Computed values

crystal	space group	case	method	remark	result	measured
process H2O2 + Si(SiH3)(OSiH3)3 → H2O + Si(OSiH3)4 in the aqueous phase	-	1 M undissociated species in pure water, implicit solvent only	LC-ωPBE-D3(BJ)/SMD//B3LYP-D4	checked against only a few measurements	Gibbs energy of reaction at 25 °C -533.7 kJ/mol	-
wurtzite AlN	P63mc	Ge on N's site, net spin 1 μB at charge +4 and 2 μB at charge +3	HISS	one charge is never the lowest (negative U); an unsure charge correction; this method missed its lab check	transition level above valence band (+4/+3) 1.15 eV; transition level below conduction band (+4/+3) 5.47 eV	-
manganese substituting for scandium at the Σ3 (112)[1-10] symmetric tilt grain boundary in L1_2 Al3Sc	-	Γ = 1/1.64 atoms/nm²	DFT (r2SCAN)	not checked against measurements; the host has moments that may be an artifact; the cut leaves faces that lie above the crystal's plain ones	Rice-Wang change in the work of separation per solute atom (negative if embrittling) (solute at its most stable site on either fracture surface) -0.46 eV; change in the work of separation per area (solute at its most stable site on either fracture surface) -0.05 J/m²; free-surface segregation energy from a substitutional site in bulk Al3Sc (negative if bound) (solute at its most stable site on either fracture surface) -1.29 eV	-
amorphous SiO2 with 1.4 free OH per nm²	-	one impact of a neutral 50 eV Ar atom, incident at 30° from the normal, on a line that passes 1.84 Å from O 1.0 Å below the top and 1.53 Å from O 2.8 Å below the top, slab at 0 K, depths below the host's highest atom, negative above it	r2SCAN molecular dynamics	one trajectory, not a mean; a learned potential made the glass	kinetic energy of the projectile (at 26.4 fs) 46.40 eV; kinetic energy of the projectile (at 30.8 fs) 45.49 eV; kinetic energy of the projectile (at 48.3 fs) 43.46 eV; kinetic energy of the projectile (at 69.2 fs) 25.62 eV; kinetic energy of the projectile (at 80.6 fs) 13.27 eV; kinetic energy of the projectile (at 93.1 fs) 8.48 eV	-
amorphous InGaZnO4	-	O atom (neighbours Ga at 1.88 Å (which has 4 O), Zn at 1.99 Å (4 O), Zn at 2.00 Å (4 O), Zn at 2.05 Å (4 O); 2.63 Å from the defect) at interstitial H (charge 0; as H on metal; nearest metals Zn at 1.7 Å, In at 2.2 Å, Ga at 2.7 Å, Ga at 3.1 Å and Ga at 3.2 Å)	DFT (r2SCAN)	a learned potential made the glass; the structure isn't a minimum in HSE06; this form is never the stable one in HSE06	isotropic ¹⁷O hyperfine coupling -15.3 MHz; principal ¹⁷O hyperfine value (smallest in size) -2.9 MHz; principal ¹⁷O hyperfine value (middle in size) -3.0 MHz; principal ¹⁷O hyperfine value (largest in size) -40.1 MHz	-
rutile TiO2 with 1 Al for Ti and 1 F for O in 8 formula units	-	lowest arrangement found, (101) film clamped to the lattice of RuO2, space group P1, the ideal rutile cell's axes, single domain at 0 K and fixed strain	DFT (PBEsol)	the same calculation in r2SCAN+rVV10 missed its lab check; for one orientation of the dopants; undoped rutile TiO2 comes out much too soft	lowest principal static permittivity 69.7; middle principal static permittivity 91.5; highest principal static permittivity 138	-
formation of P(O)(OH)2(OGe(OH)3) and Si(OH)4 from H3PO4 and Si(OH)3(OGe(OH)3) in water	-	1 M undissociated species in pure water, implicit solvent only	PBE0-D3(BJ)/SMD//B3LYP-D4	checked against only a few measurements	Gibbs energy of reaction at 25 °C 1.4 kJ/mol	-
interstitial O at the metastable form of the Σ5 (310)[001] symmetric tilt grain boundary in θ-CuAl2	-	Γ = 1/0.91 atoms/nm²	RPBE	not checked against measurements; a lower structure may exist	Rice-Wang change in the work of separation per solute atom (negative if embrittling) (solute at its most stable site on either fracture surface) -0.16 eV	-
nitrogen substituting for oxygen in amorphous indium gallium zinc oxide (In:Ga:Zn = 1:4:1)	-	at an O site with original Ga–O bond lengths of 1.81, 1.93 and 1.94 Å, E_F at the CBM, referenced to ½N2 and ½O2	DD-PBE0	a learned potential made the glass; not checked against measurements, and a related check on crystals missed; a single hole may be bound too weakly; one site in one model	formation energy (charge 0) 4.69 eV	-
H-loss channel forming RuH2⁻ in DEA to gaseous RuH3	-	-	PBE0-D3(BJ)//ωB97X-D3(BJ)	not checked against measurements	thermochemical threshold energy at 0 K 1.55 eV	-
organosilicate glass (SiCOH) with CH3/Si = 2/3 (Si27C18O45H54 model)	-	one CO2 molecule, static, min.-energy site, 1 cell, d(center–nearest atom) = 2.53 Å in pristine glass, min. contact d(O···H) = 2.45 Å	r2SCAN+rVV10	the glass is a bond-switching model	Bader charge of the molecule -0.02 e; longest bond length in the molecule 1.169 Å; largest displacement of an atom of the glass 0.45 Å; strain energy of the glass 0.06 eV	-
gaseous CuCp(NMe3)	-	name: (cyclopentadienyl)(trimethylamine)copper	ωB97M-V//ωB97X-D3(BJ)	not checked against measurements	adiabatic ionization energy 6.68 eV	-
gas-phase reaction FeCl3 → FeCl2 + Cl	-	-	a collision-limit estimate on ωB97M(2)//PBE0-D3(BJ)	not checked against measurements	log10 of an upper bound on the high-pressure rate constant in s⁻¹ (200 °C) -9.2; log10 of an upper bound on the high-pressure rate constant in s⁻¹ (300 °C) -4.8; log10 of an upper bound on the high-pressure rate constant in s⁻¹ (400 °C) -1.7	-
h-boron nitride	P63/mmc	hydrogen-vacancy pair (H_i–V_N), at the measured lattice, charge -1, C1 but nearly Cs symmetry, local vibrational mode: the only one, mainly a stretch of B-H	hybrid DFT (HSE06)	-	harmonic wavenumber 2777 cm-1	-
bare monoclinic HfO2(001)	-	ordered monolayer of the thiol C2H6S (R-SH → RS* + H*, R = ethyl, H* on a surface anion)	r2SCAN+rVV10 on rev-vdW-DF2 geometries	this kind of calculation missed its lab check	packing density with the lowest energy per molecule (out of 2.53 and 3.79) 2.53 molecules/nm²	-
perovskite CaTiO3 supercell of 8 formula units with 1 Ti vacancy and 2 O vacancies	-	relaxed to zero stress, lowest-energy configuration sampled, SG P1	HSE06 on r2SCAN+rVV10 geometries	not checked against measurements	calculated band gap 3.69 eV	-
Ag_5 on clean W-terminated WC(0001)	-	unreacted with the surface	RPBE	the same calculation in r2SCAN+rVV10 missed its lab check	energy of the heaped or upright form less the flat-lying form 0.37 eV	-
symmetric [1-100] tilt GB on the (1 1 -2 10) plane in hcp Ru	-	-	DFT (PBEsol)	not checked against measurements	work of separation 4.77 J/m²	-
(0001) surface of β-Si3N4 with NH2 and NH coverages of 6.0 and 6.0 nm⁻²	-	surface N atom (bonded to 3 Si, and to Hf of the adsorbate; 1.2 Å below the adsorbate-free surface's top heavy atom) beside the adsorbed product of the step N-H* + N-Hf(NEtMe)3* → (N)2Hf(NEtMe)2* + HNEtMe (earlier: Hf(NEtMe)4 binds at N-H and loses NEtMe as HNEtMe), adsorbed at a surface density of 0.67 × 10¹⁴ per cm²	r2SCAN ΔSCF on r2SCAN+rVV10 geometries	its lab check passed, but had no case like this; the product may have lower forms	core-level N 1s binding energy (from the vacuum level of the adsorbate-free surface, calibrated to one measured line) 400.71 eV; core-level N 1s binding-energy shift (relative to the substrate's own line) 0.29 eV; initial-state part of the N 1s shift (relative to the substrate's own line) 0.28 eV; final-state (screening) part of the N 1s shift (relative to the substrate's own line) 0.01 eV	-
4H-silicon carbide	-	silicon-site manganese (Mn_Si), 4H polytype, charge -2, spin 5/2, on the hexagonal site of Si, about C3v symmetry, nucleus: C with 3 Si at 1.81 to 1.82 Å and 1 Mn at 2.07 Å, 2.07 Å from the atom with the most spin, mean of 3 alike	DD-PBE0 on HSE06 geometries	-	isotropic ¹³C hyperfine coupling a -5.76 MHz; axial ¹³C hyperfine coupling b (A∥ = a + 2b) 1.20 MHz; net spin on the atom (in its Voronoi cell) 0.053 electrons	-
RuSb	Pnma	-	RPBE	-	lattice constant a 5.9299 Å; lattice constant b 3.8952 Å; lattice constant c 6.6477 Å	a = 5.961, b = 3.702, c = 6.58 Å (diffraction, on the paper's own axes)
gaseous MnO	-	name: manganese monoxide	CCSD(T)//ωB97X-D3(BJ)	not checked against measurements; spin-contaminated	vertical electron affinity 1.32 eV; adiabatic electron affinity 1.37 eV; anion vertical detachment energy 1.38 eV	-
Ge diffusing along the Σ7 (321) grain boundary with symmetric tilt about [-111] in face-centred cubic Al	-	-	RPBE	the same calculation in r2SCAN missed its lab check	migration barrier of the pair of substitutional Ge and a vacancy on Al sites (along [-111]) 0.45 eV; migration barrier of the pair of substitutional Ge and a vacancy on Al sites (along [1-45]) 0.45 eV; migration barrier of the Ge interstitial or interstitialcy (along [-111]) 0.75 eV; migration barrier of the Ge interstitial or interstitialcy (along [1-45]) 0.75 eV	-
solid Ir2(C14H18)(CO)4 (C14H18 has SMILES CC1=C(C)C2=C(C)C(C)=C(C)C2=C1C)	-	P21/c molecular crystal with 4 formula units in the primitive unit cell	PBE0-D4//rev-vdW-DF2	the same calculation in rev-vdW-DF2 missed its lab check on differences between like compounds	static sublimation energy (no vibrations) 121.5 kJ/mol; sublimation enthalpy at 298 K (estimated as the static energy minus 2RT) 116.6 kJ/mol; D4 dispersion part of the static sublimation energy 127.9 kJ/mol	-